Cd$_2$AsI [I$\bar{4}$2d, no. 122] by DFT (PBEsol) => formation energy from the elements -0.31 eV per atom
BeTe [P-3m1] by PET-MAD-S 1.6+D3(BJ) (machine-learned potential) => orientation-averaged phonon thermal conductivity at room temperature 17.39 W/m·K, phonon thermal conductivity κ$_{ph}$ in the plane normal to c at room temperature 24.86 W/m·K, phonon thermal conductivity along the c-axis at room temperature 2.445 W/m·K, average κ$_L$ at room temperature (isotopically pure) 18.89 W/m·K
Ba$_3$STe$_2$ [P$\bar{3}$m1, no. 164] by mTASK => calculated direct band gap 3.774 eV
Sr4Br7Cl [Pm] by HSE06 hybrid DFT => mean Br–neighbor distance (3 nearest neighbors) 3.128 angstrom, mean Cl–neighbor distance (3 nearest neighbors) 2.946 angstrom
MgCo$_6$P$_4$ [P$\bar{6}$m2, no. 187] by DFT (PBEsol) => calculated electronic band gap 0.00 eV
α-antimony telluride, strained +3.6% in shear between [1$\bar{1}$00] and [11$\bar{2}$0] by rVV10 (remark: without LO-TO splitting) => ω$_{max}$(Γ) 155 1/cm [lab value: unstrained Sb2Te3 (rhombohedral, R-3m): highest zone-centre phonon = 165 cm⁻¹ (Raman spectroscopy)]
Ta4AlW5 [P4/mmm] by r2SCAN+SOC => formation energy from the elements -0.04 eV per atom
LiZn$_2$AlO$_4$ [I$\bar{4}$2m, no. 121] by TASK => hole conductivity effective mass (directional harmonic mean) 1.228 m0